At the r2SCAN+rVV10 level, RbKZn2AsP [P3m1] shows an EFG Vzz (P) of -2.83 ×10²¹ V/m² and a (Vxx − Vyy)/Vzz at the P site of 0.00.
According to DFT-r2SCAN, O₄RhRu [Cmmm] has a 400–700 nm absorption cross section per volume of a sphere in water in the small-particle limit of 16 μm²/μm³ and a 700–1350 nm absorption cross section per volume of a sphere in water in the small-particle limit of 8.4 μm²/μm³.
At the r2SCAN+U+rVV10 level, Br₆CsKMn₂ [C2/c] shows a formation energy of -1.5 eV/atom.
At the r2SCAN+rVV10 level, TlAg2InCl6 [R3] shows a formation energy of -1.1 eV/atom.
According to DFT-r2SCAN, MgPd₂Ti [P4/mmm] (remark: metallic, and in good metals electrons carry most of the heat) has a B/G ratio of 3.71, a speed of sound (longitudinal) of 4.44 km/s, a S-wave velocity VS of 1.97 km/s, a Debye-averaged speed of sound of 2.23 km/s, a Debye temperature (ΘD) of 263 K and a κ_min of 0.73 W/mK.
At the r2SCAN+rVV10 level, C₄H₆CuN₈ [P2₁/c] shows a mean atomic volume of 11 Å³ per atom. In the lab, it shows a volume of 11.93 Å³/atom (298 K, diffraction).
At the DFT-r2SCAN level, Ba₂GeSiZn₂ [P-6m2] shows a magnitude of e²qQ/h at the Ge site of 16.7 MHz, a position of the highest-frequency peak in the germanium NQR spectrum of 2.79 MHz, an EFG Vzz (Si) of -1.38 ×10²¹ V/m² and a (Vxx − Vyy)/Vzz at the Si site of 0.00.
According to r2SCAN+U, InK₃Np₂O₉ [P-3m1] has a largest on-site spin moment (sphere-integrated) of 1.05 μB.
According to r2SCAN+rVV10, AuSe₃TlU [Cmcm] has a mean atomic volume of 26 Å³ per atom.
According to DFT-r2SCAN, NiPt₉Ta₂ [P4/mmm] has an incompressibility of 258 GPa.
According to DFT-r2SCAN, Al₈As₇Sb [F-43m] has an Al 3p PDOS per atom integrated over occupied states of 1.7, a Sb 5s PDOS per atom integrated over occupied states of 1.4, a centre of gravity of the occupied Sb 5s states with respect to the top of the valence band of -9.09 eV, a Sb 5p PDOS per atom integrated over occupied states of 3.7, a centre of gravity of the occupied Sb 5p states with respect to the top of the valence band of -2.12 eV and an As 4s PDOS per atom integrated over occupied states of 1.4.
At the DFT-r2SCAN level, AlNiPt₄ [Cmmm] shows a magnetisation μ0M of 0.18 T and a Fermi-level spin polarization of -22 %.
According to r2SCAN+U, F₉Mn₂Tl₃Zn [P-3m1] has an energy offset ΔE to the next same-spin valence band of 0.00 eV.
According to DFT-r2SCAN, LiNbO₃ (lithium niobate) [P2₁/c] has a hole eff. mass (b direction) of 2.6 m₀, a hole mass 28° off the a-axis of 8.7 m₀ and a hole effective mass at 5° from [101] of 10 m₀.
According to DFT-r2SCAN, CuIn₄MnS₈ [R3m] has a mean Bader charge on copper atoms of 0.63 e, a mean Bader charge on manganese atoms of 1.34 e, a mean Bader charge on indium atoms of 1.43 e and a mean Bader charge on sulfur atoms of -0.96 e.
At the DFT-r2SCAN level, PdSe₂ (palladium diselenide) [C2/m] shows a spectral extent of optical hyperbolicity of 0.00 eV and a mean imaginary part of the interband dielectric function from 800 to 2500 nm of 38.